| Formula | Symmetry | System | Theory | Remark | Highest zone-center phonon frequency [cm⁻¹] | expt. |
|---|---|---|---|---|---|---|
| ScGaO3 | R-3 | - | DFT-PBEsol | without LO-TO splitting | 658 | - |
| PbSnNa2I6 | P4/mmm | - | DFT-PBEsol | without LO-TO splitting | 125 | - |
| anatase TiO2 | I41/amd | -2% uniaxial strain along [001] | revPBE | without LO-TO splitting | 588 | unstrained TiO2 (anatase, I41/amd): highest zone-centre phonon = 639 cm⁻¹ (powder, Raman) |
| AuInCu6S4 | R-3 | - | PET-OMAD-S (machine-learned potential) | without LO-TO splitting | 259 | - |
| HfSrO3 | P4/mbm | -3% biaxial strain in the (110) plane | DFT-PBEsol | without LO-TO splitting | 829 | - |
| SiGe | P3m1 | +3.6% biaxial strain in the (0001) plane, other dimensions held | Tersoff (force field) | without LO-TO splitting | 448 | Si0.5Ge0.5 (diamond-type random alloy, Fd-3m): highest zone-centre phonon = 490 cm⁻¹ (film, 300 K, Raman scattering) |
| WS2 | P6_3/mmc | +2% biaxial strain in the (0001) plane | PBE+D3(BJ) | without LO-TO splitting | 428 | unstrained WS2 (P63/mmc): highest zone-centre phonon = 438.3 cm⁻¹ (powder, 300 K, infrared reflectance) |
| Al3InAs4 | P-43m | +2.25% uniaxial strain along [001] | DFT-PBE | without LO-TO splitting | 352 | - |